monoclinic InGaO3 [C2/m] was studied in PBEsol, where its volume equals 12 Å³/atom. When InGaO3 (P63/mmc) is measured, the volume is 11.42 Å³/atom (diffraction).

GaNi₂Sb [Pmn2₁] was studied in PBEsol, where its volume equals 15 Å³/atom.

Ni [Fm-3m] was studied in r2SCAN, where its magnetic moment equals 0.7 μB/atom. As measured, it has a saturation moment per atom of 0.6 μB (bulk).

Zr₃N₂ [C2/m] was studied in PET-MAD-S 1.6 (machine-learned potential), where its volume equals 15 Å³/atom.

Within LAK, Ta₂O₅ [C2/m] (remark: doubtful: it includes the strain energy of another functional's geometry) is found to have a formation energy of -3.2 eV/atom. Experimentally, Ta2O5 (phase not stated) has a formation enthalpy of -2090 kJ/mol (298 K).

Al₂GaAs₃(11-20) [P3m1] (t_film = 6.0 Å) was studied in PBEsol, where its ionization potential equals 5.3 eV.

Within PW91, CuO(101) [P4₂/mmc] (t_film = 10.3 Å) is found to have a density of states within about 0.2 eV of the Fermi level of 0.609 states/eV per atom.

A 2D form of GePtS₂Se₂ was studied in PBE, where its electron affinity equals 4.6 eV.

Within MACE-MPA-0+D3(BJ) (machine-learned potential), a neutral Ge-site vacancy (V(Ge)) in SnGeO₄ [Pmn2₁] (24-atom supercell, elemental reference states) is found to have a formation energy of 10.9 eV.

Within PBE, PdAg₂O₂(100) [Immm] (t_film = 9.2 Å) is found to have a calculated band gap of 0.0 eV.

A Sb atom occupying a Sn lattice site (Sb(Sn)) in zincblende SnGe (1/16 substitution) was studied in PBEsol, where its substitution energy equals 0.6 eV.

Within bond-order (force field), ZnCdTe₂ [R3m] is found to have a volume of 31 Å³/atom.

Within r2SCAN, the (010) surface of Zr3TiN2 [Amm2] (15.4 Å film) is found to have a work function of 3.4 eV.

A sheet of MnZnBr4 [P2/m] (1 layer) was studied in HSE06, where its calculated band gap equals 3.7 eV.

GaAlAs2 [Cm] was studied in PET-MAD-S 1.6 (machine-learned potential), where its volume equals 23 Å³/atom.

Within PBEsol, GeSb₂Se₂Te₂(0001) [R-3m] (t_film = 13.0 Å) is found to have an ionization potential of 4.2 eV.

WP₂(010) [Cmc2₁] (t_film = 22.3 Å) was studied in r2SCAN, where its surface energy equals 1.5 J/m2.

Within HSE06, a neutral Hf vacancy in HfNBr [Pmmn] (24-atom cell) is found to have a calculated widest gap near the Fermi level of 2.269 eV, a calculated gap between filled and empty levels of 0.000 eV, a net spin moment of the cell of 4 μB and a largest spin moment on one atom of 0.518 μB.

A thin film exposing the (111) face of FeNi₃ (~10 Å thick, outermost Ni replaced by Co) was studied in LDA (VWN), where its density of states within about 0.2 eV of the Fermi level equals 1.044 states/eV per atom and its largest spin moment on one atom equals 2.834 μB.

Within PBEsol, Zn substituting for Al in Ni12Al2BiSb [Fmm2] (1 in 4) is found to have a lattice constant a of 8.297 Å, a lattice constant b of 10.42 Å, a lattice constant c of 8.820 Å, a mean distance from the doped site to its 12 nearest neighbours of 2.552 Å and a change in volume per atom of -0.052 %.

Within PBE, IrRu [P-3m1] is found to have a density of states within about 0.2 eV of the Fermi level of 0.854 states/eV per atom.

Within PBE, FeMgB₄(11-20) [P6/mmm] (t_film = 9.0 Å) is found to have a mean distance to the nearest neighbour of 1.914 Å, a distance between the film's outermost nuclei of 7.589 Å and a shortest distance between two atoms of 1.659 Å.

Within PBEsol, Ru₂CaSrO₆ [I-42m] is found to have a density of 6.104 g/cm³, a mean distance to the nearest neighbour of 2.067 Å, a lattice constant a of 5.425 Å, a lattice constant c of 7.872 Å, a mean distance from Sr to its 12 nearest neighbours of 2.755 Å and a mean distance from Ca to its 12 nearest neighbours of 2.745 Å.

Within LDA, orthorhombic NiGe is found to have a density of states within about 0.4 eV of the Fermi level of 0.309 states/eV per atom.

Within r2SCAN, a Cl atom occupying a Te lattice site (Cl(Te)) in hexagonal CdTe (1/18 substitution) (remark: doubtful: it includes the strain energy of another functional's geometry) is found to have a substitution energy of 0.5 eV.

Within PBE, RuCuBaAs₂(100) [I-4m2] (t_film = 6.2 Å) is found to have a mean distance to the nearest neighbour of 2.558 Å, a distance between the film's outermost nuclei of 4.884 Å and a shortest distance between two atoms of 2.346 Å.

Nb₃CN₂ [P6₃22] was studied in PBEsol, where its density of states within about 0.4 eV of the Fermi level equals 0.342 states/eV per atom and its energy of mixing from NbN and NbC in the P63/mmc structure equals -20.79 meV/atom.

Within SevenNet-0 (machine-learned potential), CdInGaO4 [Imma] is found to have a volume of 13 Å³/atom.

Within PBEsol, SnSi₄ [C2] is found to have a formation energy of 0.1 eV/atom.

MoTi(010) [Cmmm] (t_film = 11.6 Å) was studied in PBEsol, where its mean distance to the nearest neighbour equals 2.641 Å, its distance between the film's outermost nuclei equals 9.231 Å and its shortest distance between two atoms equals 2.639 Å.

VTiP₄O₁₄ [P1] was studied in PBE, where its largest spin moment on one atom equals 0.787 μB and its energy of mixing from VP2O7 and TiP2O7 in the P21 structure equals 1.156 meV/atom.

Within PBE, EuGe2-type CaSi₂ [P-3m1] is found to have a density of states within about 0.4 eV of the Fermi level of 0.190 states/eV per atom.